Simulation summary

According to MS-PBEl, a (0001) slab of Pt-Pd compound Pt₇Pd₂ (#162) (t_film = 20.3 Å) (remark: doubtful: it includes the strain energy of another functional's geometry) has a surface energy of 1.6 J/m².
At the HSEsol level, zirconium titanium telluride (Zr₃TiTe₁₂) (#8) shows a density of states within about 0.4 eV of the Fermi level of 0.217 states/eV per atom.
According to r2SCAN meta-GGA, a Lu dopant on a W site (LuW) (site 2 of 2) in monoclinic WO₃ (#14) (1 in every 8 substituted) has a net spin moment of the cell of 3 μB and a largest spin moment on one atom of 0.692 μB.
According to DFT (PBEsol), a (001) slab of iron antimonide (FeSb₂) (#58) (t_film = 7.8 Å) (remark: doubtful) has a work function of 4.4 eV.
At the DFT-LDA level, a neutral Ti antisite on the Mo site (TiMo) (site 1 of 4) in Ti-Nb-Mo compound TiNbMo₆ (#38) (32-atom cell, chemical potentials of the pure elements) (remark: doubtful: it includes the strain energy of another functional's geometry) shows a formation energy of -0.2 eV.
According to SCAN+rVV10, a (100) slab of calcium bismuth fluoride (Ca₂BiF) (#129) (t_film = 11.6 Å) has an electron affinity of 2.4 eV.
According to DFT (PBEsol), the Ru-Co compound Ru₅Co₂ (#166) has a transverse speed of sound in a polycrystal of 3.811 km/s and an elastic Debye temperature of 540.9 K.
At the r2SCAN meta-GGA level, La₂SbTe₃ (#129) shows a lattice constant a of 4.489 Å, a lattice constant c of 19.04 Å, a density of 6.772 g/cm³, a mean distance to the nearest neighbour of 3.256 Å and a shortest distance between two atoms of 3.174 Å.
At the HSE06 hybrid DFT level, yttrium cobalt tin germanide (YCo₄Sn₂Ge₄) (#121) shows a density of states within about 0.4 eV of the Fermi level of 0.291 states/eV per atom.
According to optB88-vdW, a neutral Hf antisite on the Nb site (HfNb) (site 1 of 3) in hafnium niobium tungsten carbide (HfNb₃WC₅) (#160) (40-atom cell, chemical potentials of the pure elements) (remark: doubtful: it includes the strain energy of another functional's geometry) has a formation energy of -1.3 eV.
According to LAK, a neutral Ti antisite on the W site (TiW) in Ti-W compound TiW₂ (#227) (24-atom simulation cell, Ti-rich chemical potentials) (remark: doubtful: it includes the strain energy of another functional's geometry) has a formation energy of 0.3 eV.
At the DFT (PBEsol) level, P substituting for S (site 5 of 5) in Sr2B2S5 (P1) (1 in 20) shows a substitution energy of 2.8 eV.
According to r²SCAN+SOC, C40 TaSi₂ has a density of states within about 0.2 eV of the Fermi level of 0.307 states/eV per atom.
At the r²SCAN+SOC level, a Cd dopant on an In site (CdIn) in Ba-Mg-Pt-In compound BaMgPt₂In (#119) (1 in every 5 substituted) shows a substitution energy of 0.5 eV.
At the DFT (PBEsol) level, Zr2Ge (P4/nmm) shows a formation energy of -0.7 eV per atom.
At the HISS level, a (100) film of BeZn2Te3 (about 8 Å thick ({110} on the underlying cubic axes), with S for the outermost Te) shows an ionization potential of 6.2 eV.
According to r2SCAN meta-GGA, Na₂AcSbTe₄ (#10) has a lattice constant a of 7.986 Å, a lattice constant b of 4.600 Å and a lattice constant c of 7.996 Å.
According to HSE06+D3(BJ), a sheet of BiInSb2Te6 (Pm) (2 layers) (remark: doubtful) has an electron affinity of 4.8 eV.
At the DFT (PBEsol) level, a (11-20) slab of sodium lithium strontium phosphide (Na₂Li₂SrP₂) (#166) (t_film = 4.4 Å) shows an electron affinity of 2.3 eV.
According to r2SCAN meta-GGA, Al substituting for Ga in Ti2Ga (I4/mmm) (1 in 9) has a density of states within about 0.4 eV of the Fermi level of 0.667 states/eV per atom.
According to DFT (PBEsol), the Ir-Cu-Ga compound Ir₄CuGa₃ (#139) has an elastic constant C33 of 357.4 GPa, an elastic constant C44 of 117.2 GPa, a Poisson's ratio (Hill average) of 0.326, a longitudinal speed of sound in a polycrystal of 4.901 km/s, a transverse speed of sound in a polycrystal of 2.491 km/s and an elastic Debye temperature of 349.6 K.
According to WC, a (110) slab of indium aluminum phosphide (InAlP₂) (#122) (t_film = 8.0 Å) has a calculated smallest direct gap of 1.729 eV. As measured, Al0.5In0.5P (alloy, F-43m) has a smallest direct gap of 2.69 eV (film, 5 K).
At the DFT (PBEsol) level, an Au dopant on a Mo site (AuMo) in D019 MoCo₃ (#194) (1 in every 6 substituted) shows a density of states within about 0.4 eV of the Fermi level of 1.076 states/eV per atom, a spin polarisation near the Fermi level of -15.20 %, a net spin moment of the cell of 10.3 μB and a largest spin moment on one atom of 0.866 μB.
According to r2SCAN meta-GGA, the Mo-Rh-Ni compound Mo₂RhNi (#47) has a density of states within about 0.4 eV of the Fermi level of 0.768 states/eV per atom.